First-principles data

HSE12s gives Fe3Co3Cu4 (P3m1) (lattice parameters set to Fe3Co3Pd4 values) a density of states within about 0.2 eV of the Fermi level of 0.311 states/eV per atom, a spin polarisation near the Fermi level of -30.35 % and a largest spin moment on one atom of 3.426 μB. AM05 gives OsNiF6 (R-3) a density of states within about 0.2 eV of the Fermi level of 0.480 states/eV per atom, a spin polarisation near the Fermi level of -99.23 % and a largest spin moment on one atom of 1.603 μB. r2SCAN gives SrCaAu2Pb2 (P-3m1) (lattice parameters set to SrCaAu2Sn2 values) a density of states within about 0.2 eV of the Fermi level of 0.301 states/eV per atom. PBEsol gives Cu2MnGa (Fm-3m) a density of states within about 0.2 eV of the Fermi level of 0.329 states/eV per atom, a mean Fermi velocity of 7.535 10⁵ m/s, a spin polarisation near the Fermi level of 1.99 %, a shear modulus (Hill average) of 37.41 GPa, a Young's modulus (Hill average) of 103.3 GPa and an elastic constant C11 of 151.0 GPa. HSE03 gives NiAl3 (P63/mmc) (on the lattice of IrAl3) a density of states within about 0.2 eV of the Fermi level of 0.392 states/eV per atom. PBEsol predicts that VPtSe4 (C2/m) has a density of states within about 0.2 eV of the Fermi level of 0.428 states/eV per atom, a spin polarisation near the Fermi level of 62.32 % and a largest spin moment on one atom of 1.265 μB. PBEsol+D3 predicts that In3PAs2 (P-3m1) (remark: doubtful) has a density of states within about 0.2 eV of the Fermi level of 0.466 states/eV per atom. PBEsol predicts that ordered Sn0.5Ge1.5Pb3 (I-4m2) has a density of states within about 0.2 eV of the Fermi level of 0.207 states/eV per atom. PBEsol predicts that Ru3Si (Fm-3m) has a density of states within about 0.2 eV of the Fermi level of 1.346 states/eV per atom, a mean Fermi velocity of 2.365 10⁵ m/s, a spin polarisation near the Fermi level of 7.25 % and a largest spin moment on one atom of 0.951 μB. rev-vdW-DF2 gives YPt3 (Pm-3m) (lattice parameters set to YSn3 values) a density of states within about 0.2 eV of the Fermi level of 1.143 states/eV per atom. r²SCAN-L predicts that PdCu2Te6 (P-31m) ((0001) plane strained biaxially by +1.5%, remaining dimensions unchanged) has a density of states within about 0.2 eV of the Fermi level of 0.554 states/eV per atom. r2SCAN predicts that Ba2Pt6Si (C2/m) has a density of states within about 0.2 eV of the Fermi level of 0.280 states/eV per atom. mBEEF predicts that Mg2Au2Ga (Immm) has a density of states within about 0.2 eV of the Fermi level of 0.268 states/eV per atom. vdW-DF3-opt2 predicts that Ta2Ni2Zn3 (C2/m) has a density of states within about 0.2 eV of the Fermi level of 0.590 states/eV per atom. TM gives ordered Ti2In0.5Ga0.5 (C2/m) (remark: doubtful: the average over energy may be far from the value at the Fermi level itself, and can even change the other way) a density of states within about 0.2 eV of the Fermi level of 0.842 states/eV per atom. PBEsol gives Heusler MnCo2Ge (+1.6% equibiaxial strain in (001)) a density of states within about 0.2 eV of the Fermi level of 0.326 states/eV per atom, a mean Fermi velocity of 4.972 10⁵ m/s, a spin polarisation near the Fermi level of 95.58 %, a largest spin moment on one atom of 3.010 μB, an energy relative to the unstrained cell of 4.738 meV/atom and a mean in-plane stress, positive in tension of 4.232 GPa. Measurements on unstrained MnCo2Ge (L21, Fm-3m) find an ordered moment of 3.6 μB (for Mn). HSE06 predicts that Zr3Se (Cmcm) (+1.5% uniaxial strain parallel to [010]) has a density of states within about 0.2 eV of the Fermi level of 0.418 states/eV per atom, an energy relative to the unstrained cell of 2.450 meV/atom and a uniaxial stress, positive in tension of 2.530 GPa. HSE06 gives MoCu2 (I4/mmm) a density of states within about 0.2 eV of the Fermi level of 0.536 states/eV per atom and a mean Fermi velocity of 6.143 10⁵ m/s. r2SCAN gives Fe3Sn2 (R-3m) a density of states within about 0.2 eV of the Fermi level of 0.486 states/eV per atom, a spin polarisation near the Fermi level of -22.14 % and a largest spin moment on one atom of 2.461 μB. As measured, Fe3Sn2 (R-3m) has an ordered moment of 2.1 μB (single crystal, for Fe, 5 K, saturation magnetization per Fe). rSCAN gives V2Al (I4/mmm) (lattice parameters set to Nb2Al values) a density of states within about 0.2 eV of the Fermi level of 1.075 states/eV per atom and a mean Fermi velocity of 2.422 10⁵ m/s. PBEsol predicts that TaTiRu2 (Pmma) has a density of states within about 0.2 eV of the Fermi level of 0.601 states/eV per atom. PBEsol predicts that Fe3Ni5 (R-3m) (pressure: 7.5 GPa) has a density of states within about 0.2 eV of the Fermi level of 0.908 states/eV per atom, a spin polarisation near the Fermi level of -39.13 % and a largest spin moment on one atom of 2.369 μB. PBEsol predicts that MgZr2Mo (P4/mmm) has a density of states within about 0.2 eV of the Fermi level of 0.935 states/eV per atom and a mean Fermi velocity of 3.318 10⁵ m/s. PBEsol predicts that Ni2CuGa (P4/mmm) (lattice parameters set to Ni2CuSn values) has a density of states within about 0.2 eV of the Fermi level of 0.402 states/eV per atom, a shear modulus (Hill average) of 50.53 GPa, a Young's modulus (Hill average) of 128.5 GPa, an elastic constant C11 of 143.0 GPa, an elastic constant C12 of 68.16 GPa and an elastic constant C13 of 73.11 GPa. r2SCAN gives Sc2CuGa2 (Amm2) a density of states within about 0.2 eV of the Fermi level of 0.637 states/eV per atom. HSE06+D3(BJ) predicts that ZrPt2SSe5 (P3m1) has a density of states within about 0.2 eV of the Fermi level of 0.080 states/eV per atom. PBEsol gives MnPtNiSn (F-43m) (pressure: 4 GPa) a density of states within about 0.2 eV of the Fermi level of 0.588 states/eV per atom, a mean Fermi velocity of 5.018 10⁵ m/s, a spin polarisation near the Fermi level of -26.18 % and a largest spin moment on one atom of 3.620 μB. vdW-DF gives SrCaIrRh3 (R3m) (+2% equibiaxial strain in (11-20)) a density of states within about 0.2 eV of the Fermi level of 1.080 states/eV per atom. r2SCAN predicts that CaRh3Ge2 (P6/mmm) (remark: doubtful: the k-mesh, or the interpolation on it, may be too coarse) has a density of states within about 0.2 eV of the Fermi level of 0.300 states/eV per atom. PBEsol gives LuTaN2 (P63/mmc) a density of states within about 0.2 eV of the Fermi level of 0.024 states/eV per atom, a shear modulus (Hill average) of 194.0 GPa, a Young's modulus (Hill average) of 472.2 GPa, an elastic constant C11 of 526.5 GPa, an elastic constant C12 of 153.6 GPa and an elastic constant C13 of 148.9 GPa. PBEsol predicts that Sr3PtIn3Sn2 (P-62m) (ε = +1% along [0001], all other strain components zero) has a density of states within about 0.2 eV of the Fermi level of 0.382 states/eV per atom, an energy relative to the unstrained cell of 0.742 meV/atom and a uniaxial stress, positive in tension of 0.903 GPa. optB88-vdW gives VCo2 (Immm) a density of states within about 0.2 eV of the Fermi level of 1.452 states/eV per atom, a mean Fermi velocity of 2.360 10⁵ m/s, a spin polarisation near the Fermi level of -34.34 % and a largest spin moment on one atom of 0.661 μB.